Simulation summary

Task: estimate the DFT (PBEsol) result for a cadmium-for-indium substitution (site 3 of 5) in triclinic In<sub>5</sub>Al<sub>2</sub>P<sub>7</sub> in P1, no. 1 (substituted fraction x = 1/10).
Answer: computed widest DOS gap near the Fermi level E<sub>F</sub> 1.091 eV and computed electronic gap between occupied and empty levels 0.000 eV

Q: What does r2SCAN+D3(BJ) give for a neutral O vacancy in Ba2LaRuO6 in R-3 (30-atom cell) (remark: not the ground state)?
A: The computed widest DOS gap near the Fermi level E<sub>F</sub> is 0.216 eV and the computed electronic gap between occupied and empty levels is 0.000 eV.

Task: estimate the HSE06 hybrid DFT result for triclinic US2O9 in No. 2.
Answer: computed widest DOS gap near the Fermi level E<sub>F</sub> 4.727 eV and computed electronic gap between occupied and empty levels 4.727 eV

Q: What does DD-RSH-CAM give for tetragonal Y<sub>3</sub>Sc<sub>4</sub>InN<sub>8</sub> in P-4m2, no. 115?
A: The computed widest DOS gap near the Fermi level E<sub>F</sub> is 1.485 eV and the computed electronic gap between occupied and empty levels is 1.485 eV.

Q: What does rVV10 give for trigonal Ca<sub>2</sub>Bi<sub>2</sub>Se<sub>5</sub> in P-3m1, no. 164?
A: The computed widest DOS gap near the Fermi level E<sub>F</sub> is 0.693 eV and the computed electronic gap between occupied and empty levels is 0.693 eV.

Task: estimate the HSE06 hybrid DFT result for a neutral Ca vacancy in Ca3InN3 in P63/m (28-atom cell) (remark: doubtful).
Answer: computed widest DOS gap near the Fermi level E<sub>F</sub> 0.820 eV

Q: What does PBE0 give for a silicon-for-copper substitution in kusachiite (Bi<sub>2</sub>CuO<sub>4</sub>) (substituted fraction x = 1/4) (remark: not the ground state; doubtful)?
A: The computed widest DOS gap near the Fermi level E<sub>F</sub> is 2.040 eV.
Experiment gives undoped Bi2CuO4 (P4/ncc) a band gap of 1.75 eV.

Task: estimate the HSE06 hybrid DFT result for a neutral arsenic-on-sulfur antisite defect in a sheet of SiAsS (36-atom supercell).
Answer: computed widest DOS gap near the Fermi level E<sub>F</sub> 1.412 eV, computed electronic gap between occupied and empty levels 1.412 eV, total magnetic moment per cell 1 μB and highest spin moment of any atom 0.371 μB

Task: estimate the RS-DDH result for PbCd2STe2 in P3m1.
Answer: computed widest DOS gap near the Fermi level E<sub>F</sub> 1.668 eV and computed electronic gap between occupied and empty levels 1.668 eV

Task: estimate the DSH result for a neutral sulfur-on-tellurium antisite defect (next to 1 Hg and 3 Zn) in monoclinic HgZn<sub>4</sub>S<sub>2</sub>Te<sub>3</sub> in Cm, no. 8 (30-atom supercell).
Answer: computed widest DOS gap near the Fermi level E<sub>F</sub> 1.476 eV and computed electronic gap between occupied and empty levels 1.476 eV

Task: estimate the HSE06 hybrid DFT result for orthorhombic Al<sub>4</sub>PAsSb<sub>2</sub> in Amm2, no. 38.
Answer: computed widest DOS gap near the Fermi level E<sub>F</sub> 1.274 eV and computed electronic gap between occupied and empty levels 1.274 eV

Q: What does HISS give for KNa2LaCl6 in R3?
A: The computed widest DOS gap near the Fermi level E<sub>F</sub> is 7.420 eV and the computed electronic gap between occupied and empty levels is 7.420 eV.

Q: What does HISS give for a neutral Te-on-Se antisite (site 2 of 4) in Pb6SnSe4Te3 in Cm (42-atom cell)?
A: The computed widest DOS gap near the Fermi level E<sub>F</sub> is 0.708 eV and the computed electronic gap between occupied and empty levels is 0.708 eV.

Task: estimate the PBE0 result for tetragonal RbBe<sub>4</sub>As<sub>3</sub> in P4/mmm, no. 123.
Answer: computed widest DOS gap near the Fermi level E<sub>F</sub> 1.688 eV and computed electronic gap between occupied and empty levels 1.688 eV

Task: estimate the r2SCAN meta-GGA result for Ag substituting for Sr in Sr3Al3Ge2SbO14 in P321 (1 in 6).
Answer: computed widest DOS gap near the Fermi level E<sub>F</sub> 3.463 eV and computed electronic gap between occupied and empty levels 0.517 eV

Task: estimate the DFT (PBEsol) result for rhombohedral Rb<sub>2</sub>CdSe<sub>2</sub>O<sub>6</sub> in R-3m, no. 166.
Answer: computed widest DOS gap near the Fermi level E<sub>F</sub> 3.842 eV and computed electronic gap between occupied and empty levels 3.842 eV
In experiments on Rb2CdSe2O6 (R-3m), the band gap is 4.75 eV (powder, UV-vis diffuse reflectance).

Task: estimate the DD-RSH-CAM result for Na4FeO3 in Cc.
Answer: computed widest DOS gap near the Fermi level E<sub>F</sub> 2.164 eV, computed electronic gap between occupied and empty levels 2.164 eV and highest spin moment of any atom 3.816 μB

Task: estimate the TPSS result for orthorhombic In<sub>5</sub>GaP<sub>6</sub> in C222, no. 21.
Answer: computed widest DOS gap near the Fermi level E<sub>F</sub> 0.837 eV and computed electronic gap between occupied and empty levels 0.837 eV

Q: What does HSE06 hybrid DFT give for Li7TaO6 in R3?
A: The computed widest DOS gap near the Fermi level E<sub>F</sub> is 6.131 eV and the computed electronic gap between occupied and empty levels is 6.131 eV.

Q: What does HSE06 hybrid DFT give for a neutral Si-on-Ge antisite (6-fold site) in HfGe3Si2N8 in C2/m (28-atom cell)?
A: The computed widest DOS gap near the Fermi level E<sub>F</sub> is 2.265 eV and the computed electronic gap between occupied and empty levels is 2.265 eV.

Q: What does TASK give for WMoS4 in Amm2?
A: The computed widest DOS gap near the Fermi level E<sub>F</sub> is 1.224 eV and the computed electronic gap between occupied and empty levels is 1.224 eV.
In experiments on WMoS4 (alloy, P63/mmc), the band gap is 1.4 eV (photoluminescence at ambient conditions).

Task: estimate the HSE06 hybrid DFT result for a lead-for-aluminum substitution in tetragonal AgAlGeO<sub>4</sub> in I-4, no. 82 (substituted fraction x = 1/5).
Answer: computed widest DOS gap near the Fermi level E<sub>F</sub> 1.488 eV, computed electronic gap between occupied and empty levels 0.914 eV, total magnetic moment per cell 1 μB and highest spin moment of any atom 0.200 μB

Q: What does r2SCAN meta-GGA give for a neutral magnesium vacancy in monoclinic MgMoF<sub>5</sub> in C2/c, no. 15 (28-atom supercell) (remark: not the ground state)?
A: The computed widest DOS gap near the Fermi level E<sub>F</sub> is 1.431 eV and the computed electronic gap between occupied and empty levels is 0.000 eV.

Q: What does DD-RSH-CAM give for orthorhombic Ga<sub>3</sub>AlAs<sub>2</sub>Sb<sub>2</sub> in Cmm2, no. 35?
A: The computed widest DOS gap near the Fermi level E<sub>F</sub> is 0.766 eV and the computed electronic gap between occupied and empty levels is 0.766 eV.